According to HSE, Cd2SnO4 (space group Pbam) has an average volume per atom of 12.7 Å^3/atom. When it is measured, the volume is 12.51 Å³/atom (diffraction). According to GGA-PBE, K4Nb2S11 (space group Pca21) has a unit-cell parameter a of 13.540 Å, a unit-cell edge length b of 7.573 Å and a c-axis length of 18.413 Å. When K4Nb2S11 (Pca21) is measured, a = 13.107, b = 7.471, c = 17.966 Å (293 K, diffraction, on the paper's own axes).